Computed values

Task: estimate the rigid-ion Morse (force field) result for ZrGe2O6 [C222, no. 21].
Answer: volume 20 A^3/atom

Task: estimate the SCAN result for Li2Be2AsSb [P-6m2, no. 187].
Answer: volume 18 A^3/atom

Task: estimate the MACE-MPA-0 (machine-learned potential) result for HgZn2Sn [F-43m, no. 216].
Answer: volume 22 A^3/atom

Q: What does PBE+U give for LuSbV2O8 [I-4m2, no. 119]?
A: The volume is 14 A^3/atom.

Task: estimate the MEAM (force field) result for Mn2FeNi [P4/mmm] (-0.75% uniaxial strain along [110]).
Answer: volume 12 A^3/atom

Q: What does PET-OMAD-S (machine-learned potential) give for ZnO [P42/mnm]?
A: The volume is 12 A^3/atom.
When ZnO (P63mc) is measured, the volume is 11.90 Å³/atom (298 K, diffraction).

Task: estimate the DFT (PBE) result for SnAl2 [Immm, no. 71] (4 GPa).
Answer: volume 20 A^3/atom

Q: What does DFT (PBE) give for Ti4AlN3 [P63/mmc] (+1.2% uniaxial strain along [11-20])?
A: The volume is 11 A^3/atom.
In the lab, unstrained Ti4AlN3 (P63/mmc) shows a volume of 11.33 Å³/atom (diffraction).

Task: estimate the GFN1-xTB (tight binding) result for SnBi2Te4 [I-4m2, no. 119] (4 GPa).
Answer: volume 29 A^3/atom

Task: estimate the DFT (PBEsol) result for Er3AlN [Pm-3m, no. 221].
Answer: volume 21 A^3/atom

Task: estimate the revPBE result for WC-type tungsten mononitride.
Answer: volume 10 A^3/atom
Experimentally, it has a volume of 10.23 Å³/atom (diffraction).

Task: estimate the DFT (PBE) result for TiAlAs [Fdd2, no. 43] (under biaxial strain of +3.6% in the (001) plane).
Answer: volume 17 A^3/atom